Calculated properties

Formula	Space group	Case	Theory	Remark	Result	experiment
SnPt<sub>2</sub>S<sub>6</sub>	P-31m	+2% biaxial strain in the (0001) plane, other dimensions held	PBE+D3(BJ)	doubtful	⟨ε<sub>∞</sub>⟩ 11.01; n<sub>∞</sub> (orientational average) 3.318	-
ordered Ge<sub>0.5</sub>Sn<sub>0.5</sub>SSe	-	nanosheet, +1.2% uniaxial strain along a shortest lattice vector	PBEsol	-	ionization potential 6.0 eV	-
Ni	Fm-3m	-	LDA	-	magnetization M 0.6 μ_B/atom	saturation moment per atom 0.604 μB (extrapolated to 0 K)
ordered W<sub>0.5</sub>Mo<sub>0.5</sub>S<sub>0.5</sub>Se<sub>1.5</sub>	P3m1	-1.5% biaxial strain in the (0001) plane	GFN1-xTB (tight binding)	-	directional harmonic mean hole mass ⟨1/m<sub>h</sub>*⟩⁻¹ 0.846 m0; total energy per atom referenced to zero strain 4.956 meV atom⁻¹; ⟨σ<sub>∥</sub>⟩ (tension positive) -2.900 GPa	-
HfZr<sub>2</sub>Nb<sub>2</sub>N<sub>5</sub>	R3m	+1% uniaxial strain along [0001]	r2SCAN	-	DOS within ~0.2 eV of E<sub>F</sub> 0.337 states/eV per atom; total energy per atom referenced to zero strain 0.990 meV atom⁻¹; uniaxial tensile stress (negative in compression) 2.995 GPa	-
MnFe3Pd2Co2	P4mm	-	PBE	-	magnetization M 2.0 μ_B/atom	-
ordered PbS<sub>0.25</sub>Se<sub>0.625</sub>Te<sub>0.125</sub>	Pm	-	PBE	doubtful	m<sub>e</sub>* 0.14 m0	-
ordered W<sub>0.5</sub>Mo<sub>0.5</sub>Se<sub>1.75</sub>Te<sub>0.25</sub>	Pm	+2% biaxial strain in the (001) plane	PBE0@PBE	-	computed smallest valence-to-conduction band gap at the same k-point 2.119 eV	-
Sr2ScNbO6	P4/mmm	-	PBEsol	-	directional harmonic mean hole mass ⟨1/m<sub>h</sub>*⟩⁻¹ 1.489 m0	-
PbSeO<sub>4</sub>	C2/c	-	HSE06@PBE	-	computed smallest valence-to-conduction band gap at the same k-point 4.753 eV	PbSeO4 (P21/c): band gap 4.3 eV (powder, diffuse reflectance)
PdPt	Fd-3m	-	WC	doubtful: it includes the strain energy of another functional's geometry	ΔE relative to the R-3m configuration 0.720 meV atom⁻¹	-
cubic BaPbO<sub>3</sub>	Pm-3m	-	PET-MAD-S 1.6 (machine-learned potential)	-	volume 16 Å3/atom	BaPbO3 (C2/m): volume 15.47 Å³/atom (diffraction)
SrNb<sub>2</sub>C<sub>2</sub>	P2/m	-	SevenNet-l3i5 (machine-learned potential)	-	compression modulus 99 GPa	-
SiSe2	P42/mnm	-	PBE	-	E<sub>form</sub> -0.1 eV/atom	SiSe2 (Ibam): formation enthalpy -180 kJ/mol (298 K, thermochemical tables)
Cu6GaPb	Pmm2	-	PBEsol	-	distance from Ga to its farthest first-shell neighbor 2.814 Å	-
C	-	nanosheet, -1.2% biaxial strain in its plane	PBEsol	-	total energy per atom referenced to zero strain 10.60 meV atom⁻¹; average in-plane stress (tensile positive) -5.404 N/m	-
NbW<sub>2</sub>S<sub>6</sub>	-	nanosheet, +2.4% uniaxial strain along a shortest lattice vector, other dimensions held	GFN1-xTB (tight binding)	-	DOS within ~0.2 eV of E<sub>F</sub> 0.606 states/eV per atom; total energy per atom referenced to zero strain 4.508 meV atom⁻¹; in-plane uniaxial stress (+ tensile, − compressive) 2.034 N/m	-
AgNO2	Imm2	-	rVV10	-	lowest ω<sub>opt</sub>(Γ) (< 0 if imaginary) 48.76 cm^-1	-
ordered Mg<sub>0.25</sub>Cd<sub>0.25</sub>Zn<sub>0.5</sub>O	C2	C2 order	r2SCAN	-	directional harmonic mean hole mass ⟨1/m<sub>h</sub>*⟩⁻¹ 0.838 m0; ΔE relative to the Amm2 configuration -14.13 meV atom⁻¹	-
h-BN	-	+1.6% uniaxial strain along [1-100]	r2SCAN	-	computed band gap 4.1 eV	unstrained BN (hexagonal, P63/mmc): band gap 5.9 eV (direct)
EuZnBr<sub>4</sub>	I4<sub>1</sub>/a	-	PBE+U	-	magnetization M 1.2 μ_B/atom	-
In<sub>2</sub>S<sub>3</sub>	R-3m	-0.75% biaxial strain in the (0001) plane	PBE+D3(BJ)	-	total energy per atom referenced to zero strain 1.152 meV atom⁻¹; ⟨σ<sub>∥</sub>⟩ (tension positive) -1.083 GPa	-
PbBi<sub>2</sub>SnO<sub>6</sub>	R3	-	PBE0@PBE	-	computed band gap 3.8 eV	-
MgO	P6<sub>3</sub>mc	-	PBE	-	shear modulus (VRH average) 48.38 GPa; E<sub>VRH</sub> 127.2 GPa; C<sub>11</sub> 184.1 GPa; C<sub>12</sub> 96.88 GPa; C<sub>13</sub> 66.60 GPa	MgO (Fm-3m): shear modulus 130 GPa; MgO (cubic, Fm-3m): Young's modulus 320 GPa
O3-lithium cobalt dioxide	-	+1.5% strain applied along the [0001] axis	PBEsol	doubtful	low-frequency dielectric constant 17	-
MgSnO<sub>2</sub>	P2<sub>1</sub>/m	+0.5% uniaxial strain along [010]	MACE-MPA-0 (machine-learned potential)	-	volume 17 Å3/atom	-
ordered W<sub>0.5</sub>Mo<sub>0.5</sub>	Cmmm	+2% biaxial strain in the (001) plane	MACE-MPA-0 (machine-learned potential)	-	total energy per atom referenced to zero strain 19.16 meV atom⁻¹; ⟨σ<sub>∥</sub>⟩ (tension positive) 9.286 GPa	-
Mg2Zn3O5	R3m	-3% uniaxial strain along [0001]	PBEsol	-	computed smallest valence-to-conduction band gap at the same k-point 1.281 eV	Zn0.6Mg0.4O (alloy, wurtzite, P63mc): optical gap 4.35 eV (film, 298 K, approximate, excitonic absorption edge, barrier layers, optical transmittance)
Ag<sub>3</sub>Ti<sub>3</sub>CrO<sub>8</sub>	R-3m	-	PBE+U	-	highest spin moment of any atom 2.910 Bohr magnetons	-
B1 TaC	-	-	AM05	-	volume 11 Å3/atom	volume 11.04 Å³/atom (diffraction)
CrMnO<sub>4</sub>	Cmmm	-	PBE	-	volume 10 Å3/atom	CrMnO4 (Cmcm): volume 12.84 Å³/atom (298 K, diffraction)
TaNb<sub>2</sub>C<sub>3</sub>	Amm2	-	PBE	-	density ρ 9.586 g/cm^3; average nearest-neighbor distance ⟨d<sub>NN</sub>⟩ 2.270 Å; cell parameter a 2.876 Å; b-axis length 3.055 Å; lattice constant c 15.88 Å; ⟨d⟩ from the C site to its 6 NNs 2.276 Å	-